TlCl (Fm-3m, no. 225), +0.75% uniaxial strain along [001]
functional: GLLB-SC
calculated bandgap energy: 4.67 eV
expt.: unstrained TlCl (Pm-3m): band gap 3.2 eV (single crystal, luminescence excitation spectra)

GeSiO4 (P321, no. 150), P321 order with 25% unlike pairs
functional: mBJ
calculated bandgap energy: 6.75 eV

PdCu3InBi (P-6m2, no. 187)
functional: r²SCAN
calculated bandgap energy: 0.00 eV

ZrMoCl4 (P2/m, no. 10)
functional: rev-vdW-DF2
calculated bandgap energy: 0.00 eV

SrZrCo4Ge4 (C2/m, no. 12), +0.75% biaxial strain in the (010) plane
functional: PBEsol
calculated bandgap energy: 0.00 eV

Ge5SiN8 (F-43m, no. 216)
functional: rev-vdW-DF2
calculated bandgap energy: 1.89 eV

Ti3V2S2Se8 (P3m1, no. 156), on the lattice of Zr3V2S2Se8
functional: PBE+D3(BJ)
calculated bandgap energy: 0.00 eV

3C-SiC, +1.5% biaxial strain in the (111) plane
functional: GW (G₀W₀@PBE)
calculated bandgap energy: 2.13 eV
expt.: unstrained SiC (3C, F-43m): band gap 2.2 eV (298 K)